We ran r²SCAN on NiRu3Al4 in P4/mmm (spin-orbit: if heavy) and found that its electrical resistivity of a square nanowire 8 nm wide at room temperature (r2SCAN, with any SOC correction) is 14.5 μΩ cm. When Hf4AlN3 in P63/mmc is calculated with r²SCAN, the shear modulus μ is 135 GPa and the Young's modulus of elasticity is 333 GPa. We ran r²SCAN on the (110) surface of In2Ge2O7 in Fd-3m and found that its VBM depth below vacuum is 6.80 eV. We ran r²SCAN on InScNaKO4 in P21/m and found that its net magnetic moment μ is 0.00 μB per atom. We ran r²SCAN on MgPdCu3Bi in R3m and found that its net magnetic moment μ is 0.00 μB per atom. When Li6GeSbSeS in I4mm is calculated with r²SCAN, the ratio of the two largest principal plasma energies (smaller/larger) is 1, the solar absorption efficiency of a flat surface is 46 %, the daylight transmittance at a film thickness of 10 nm is 75 %, the −Re(ε)/Im(ε) at a wavelength of 633 nm is 0.86, the optical reflectivity at a wavelength of 633 nm is 55 % and the polarised reflectance contrast ΔR at 633 nm is 52 points. We ran r2SCAN+rVV10 on 2H-tantalum ditelluride and found that its mean atomic volume is 27.6 Å³ per atom. When TaTe2 (C2/m) is measured, the volume is 26.32 Å³/atom (diffraction). When nitryl fluoride in Aea2 is calculated with r2SCAN+rVV10, the mean atomic volume is 15.2 Å³ per atom. We ran HSE06, with r2SCAN's spin-orbit correction on Ga4Cd3HgAs4S4 in Pm (wavelength: 530, thickness: 600, diameter: 10, bias: 0.5, gap: HSE06, bands: semilocal) and found that its theoretical photodiode band gap is 1.36 eV. When D8m pentamolybdenum trisilicide is calculated with linear response in r2SCAN, the electron-phonon coupling parameter λel-ph is 0.48. When ZnCuSe2 in P3m1 is calculated with r²SCAN, the lowest of the three principal plasma energies is 0.45 eV, the ratio of the two largest principal plasma energies (smaller/larger) is 1, the solar absorption efficiency of a flat surface is 63 %, the daylight transmittance at a film thickness of 10 nm is 90 %, the −Re(ε)/Im(ε) at a wavelength of 633 nm is 0.00 and the optical reflectivity at a wavelength of 633 nm is 9 %. We ran r²SCAN on CoCrB8 in P2/m and found that its mean atomic volume is 7.3 Å³ per atom.